Computed values

trigonal molybdenum vanadium sulfide MoVS4 (space group P-3m1), -1% [1-100] uniaxial strain
functional: LAK
net magnetization: 0.16 μB per atom

trigonal ZrSnS2Se2 (space group P3m1), +2% [1-100] uniaxial strain
functional: LDA (VWN)
remark: doubtful
effective mass of electrons: 0.41 m₀

cubic intermetallic CaY (space group Pm-3m), -1% [110] uniaxial strain
functional: GGA-PBE
lowest optical phonon frequency at Γ (imaginary shown as negative): 172.6 1/cm

trigonal Cr3ZrCN3 (space group P3m1)
functional: PET-OMat-S (machine-learned potential)
elastic tensor component C44: 155.2 GPa
Voigt-Reuss-Hill Poisson ratio ν_VRH: 0.243
isotropic aggregate VP: 8.168 km s⁻¹
polycrystalline transverse sound velocity: 4.758 km s⁻¹
elastic-constant Debye temperature TD: 746.1 K

TaSTe (space group F-43m)
functional: GGA-PBE
theoretical density: 7.529 g/cm^3
mean nearest-neighbour distance: 2.595 Å
a-axis length: 10.63 Å
⟨d⟩ from the Ta site to its 3 NNs: 2.429 Å

S (space group P3121)
functional: r²SCAN
average volume per atom: 27.4 Å³/atom
measured: S (Fddd): volume = 25.76 Å³/atom (298 K, diffraction)

monoclinic zirconium titanium niobium nitride Zr2Ti2NbN5 (space group C2/m)
functional: LDA
density of states within about 0.2 eV of the Fermi energy: 0.395 states/eV per atom

Cd8SSe4Te3 (space group P3m1)
functional: r²SCAN0
calculated Eg: 1.70 eV